Computed values

compound, symmetry, lab value, method, volume [Å3/atom]
trigonal ordered In₀.₅Ga₀.₅P, P3m1, -, GFN1-xTB (tight binding), 24
orthorhombic Al6 Nb1 W1, Cmmm, -, PW91, 16
wurtzite AlAs, -, AlAs (F-43m): volume = 22.67 Å³/atom (diffraction), DFT-PBE, 24
trigonal ordered Ga₀.₅Al₀.₅P₀.₇₅As₀.₂₅, P3m1, -, DFT (LDA), 20